Calculated properties

Crystal & Space group & Case & observed & Method & Remark & Result \\
\hline
TaCoIr & Imma, #74 & - & - & GGA-PBEsol & - & net magnetization 0.24 μB per atom \\
ordered W0.5Mo0.5 & Cmmm, #65 & +4.5% biaxial strain in the (010) plane, other dimensions held & - & DFT-LDA & - & mean density of states in a window of roughly ±0.2 eV centred on E_F 0.576 states/eV per atom; mean Fermi velocity ⟨v_F⟩ 7.495 10⁵ m/s; E_strain 121.7 meV per atom; mean biaxial stress (tension positive) 25.71 GPa \\
SrCaSn2O6 & P4/mmm, #123 & on the lattice of SrPbSn2O6 & - & GGA-PBEsol & - & electron effective mass m* 0.19 m0 \\
ordered HgS0.5Se0.5 & P-4m2, #115 & +1% biaxial strain in the (001) plane, other dimensions held & - & GGA-PBE & - & softest optical mode frequency at q = 0 (negative if unstable) 23.10 cm⁻¹ \\
ScAlP2 & P3m1 & on the lattice of GaAlP2 & - & GGA-PBE & - & hole effective mass (harmonic mean over directions) 2.124 m0 \\
TiCu & P4/nmm, #129 & -1.5% biaxial strain in the (001) plane & unstrained TiCu (P4/nmm): volume = 14.22 Å³/atom (diffraction) & GGA-PBE & - & volume per atom 14.3 Å³ per atom \\
SnMoSe4 & P-3m1, #164 & - & - & GGA-PBE & doubtful: it includes the strain energy of another functional's geometry & E_form -0.28 eV/atom \\
ordered Ge0.5Si0.5O2 & C2/m, #12 & - & - & DFT-LDA & - & calculated E_g 2.71 eV \\
YSc3Ga3N7 & R3m, #160 & - & - & SCAN & doubtful: it includes the strain energy of another functional's geometry & E_form -1.24 eV/atom \\
Heusler TiFe2Sn & - & -0.5% biaxial strain in the (001) plane & unstrained TiFe2Sn (Fm-3m): volume = 14.01 Å³/atom (diffraction) & GGA-PBEsol & - & volume per atom 13.1 Å³ per atom \\
W2MoS6 & P3m1, #156 & - & - & rVV10 & - & electron effective mass m* 0.72 m0 \\
ordered Sc0.5In0.5N & R-3m, #166 & - & - & BLYP & doubtful: it includes the strain energy of another functional's geometry & E_form -0.70 eV/atom \\
LiAg3Pd2H4 & Amm2, #38 & +2% uniaxial strain along [100], other dimensions held & - & r²SCAN & - & mean density of states in a window of roughly ±0.2 eV centred on E_F 0.110 states/eV per atom \\
Ti4CN3 & Cmmm, #65 & -0.5% biaxial strain in the (100) plane & - & AM05 & - & mean density of states in a window of roughly ±0.2 eV centred on E_F 0.345 states/eV per atom; E_strain 0.830 meV per atom; mean biaxial stress (tension positive) -3.145 GPa \\
Fe5ZnO8 & F-43m, #216 & - & - & rSCAN & - & mean density of states in a window of roughly ±0.4 eV centred on E_F 0.290 states/eV per atom; electron spin polarization in an energy window around E_F -87.26 %; maximum local spin moment 3.934 μ_B \\
chalcopyrite silver gallium selenide & - & -2.4% biaxial strain in the (001) plane & unstrained AgGaSe2 (chalcopyrite, I-42d): a = 5.985, c = 10.9 Å (298 K), density = 5.7 g/cm³ (298 K) & GGA-PBEsol & - & lattice parameter along the a axis 5.774 angstrom; c-axis length 11.49 angstrom; crystallographic density D_x 5.819 g/cm^3; mean nearest-neighbour (NN) spacing 2.459 angstrom; shortest bond length from Ga to its first coordination sphere 2.420 angstrom; longest Ga–neighbour distance in the first coordination sphere 2.420 angstrom \\